DFT (PBE) predicts that Na₂Ta₂P₃Cl₃ (Amm2) has a density of 4.841 g/cm³, a mean distance to the nearest neighbour of 2.601 Å, a lattice constant a of 8.546 Å, a lattice constant b of 3.280 Å, a lattice constant c of 14.86 Å and a mean distance from the Na site to its 4 nearest neighbours of 2.849 Å.

PET-OMat-S (machine-learned potential) gives Ga₄Al₃Sb₇ (R3m) a bulk modulus of 47 GPa.

DFT (PBE) predicts that CoCu3 (Pmmm) (+3% biaxial strain in the (001) plane, other dimensions held) has a magnetic moment of 0.4 μB/atom.

PET-OMat-S+D3(BJ) (machine-learned potential) gives K₂NiAs₂ (Cmcm) (-2.4% biaxial strain parallel to (100)) an energy relative to the unstrained cell of 6.008 meV/atom and a mean in-plane stress, positive in tension of -1.648 GPa.

PET-MAD-S 1.6 (machine-learned potential) gives Ge₃SSe₂ (P-3m1) a shear modulus (Hill average) of 36.17 GPa, a Young's modulus (Hill average) of 89.66 GPa, an elastic constant C11 of 103.5 GPa, an elastic constant C12 of 26.38 GPa, an elastic constant C13 of 42.65 GPa and an elastic constant C33 of 85.72 GPa.

DFT (PBE) gives a 2D sheet of MoS₂ (uniaxially strained by +0.5% along a shortest lattice vector) (remark: doubtful) a hole mass (harmonic mean over directions) of 2.880 m_e.

revTPSS gives CuSe (F-43m) a formation energy of 0.0 eV/atom. As measured, CuSe (P63/mmc) has a formation enthalpy of -39.5 kJ/mol (powder, 298.15 K, calorimetry).

DFT-LDA predicts that Mg₂PbZnTe₄ (R3m) (constrained to the Mg₂HgZnTe₄ lattice) has a hole mass (harmonic mean over directions) of 0.742 m_e.

optB88-vdW gives Hf3Ta2WN6 (P-6) a density of states within about 0.4 eV of the Fermi level of 0.225 states/eV per atom.

rev-vdW-DF2 predicts that Ge₄Si₃C₃ (R3m) (pressure: 3 GPa) has a volume of 16 Å³/atom.

r2SCAN meta-GGA predicts that TiSiC2 (P3m1) (+3% biaxial strain in the (0001) plane) has a computed smallest direct gap of 1.222 eV.

DFT-LDA gives YScO₃ (R-3c) an energy relative to the R-3 structure of 48.59 meV/atom.